DFT results

| Compound | Symmetry | System | Functional | Remark | Result | measured |
|---|---|---|---|---|---|---|
| Heusler SnMnNi2 | Fm-3m | - | r2SCAN meta-GGA | - | magnetization M 1.10 Bohr magnetons per atom | saturation moment per atom 1.012 μB (saturation magnetisation) |
| rhombohedral ZrCrCN | R3m | - | PET-OMat-S (machine-learned potential) | not the ground state | B_0 232 GPa | - |
| trigonal ordered Ta0.75Nb0.25P | P3m1 | - | r2SCAN meta-GGA | - | mean atomic volume 19.7 Å³ per atom | - |
| Cu4SbAs | P4mm | +2.25% biaxial strain in the (001) plane | DFT (PBE) | - | DOS within ~0.2 eV of E_F 0.343 states/eV per atom; energy difference ΔE with respect to the unstrained lattice 4.971 meV/atom | - |
| GaAl2As3 | P3m1 | -0.8% uniaxial strain along [1-100] | DFT (PBEsol) | - | theoretical direct band gap 1.046 eV | - |
| cubic Ge7C | P-43m | - | PET-MAD-S 1.6 (machine-learned potential) | - | lowest zone-center optical phonon frequency (negative if imaginary) 98.79 cm^-1 | - |
| rhombohedral AsSb3STe5 | R3m | - | MACE-MPA-0+D3(BJ) (machine-learned potential) | - | stiffness matrix element C44 27.43 GPa | - |
| orthorhombic Al8Pt3Ti | C222 | - | DFT (PBEsol) | - | cell length a 5.268 Å; lattice parameter b 8.752 Å; lattice parameter c 8.577 Å; ρ_calc 7.129 g/cm^3; avg. NN distance r_NN 2.619 Å | - |